1. AsSbSr4 [P4/mmm]: r2SCAN volume 37.0 Å³/atom
2. Ba3Lu2O7 [I4/mmm]: r²SCAN+SOC volume 16.6 Å³/atom
3. CdHg2Se5Zn2 [R3m], (0001)-plane biaxial strain: +3.6%: PBEsol volume 27.1 Å³/atom
4. Ni3Sn [P6_3/mmc]: PBEsol volume 12.4 Å³/atom; vs experiment: volume 12.89 Å³/atom (diffraction)